## calcite-type InBO3 in R-3c
DFT-PBEsol results
V/N: 10 Å³/atom
measured: volume = 10.36 Å³/atom (296 K, diffraction)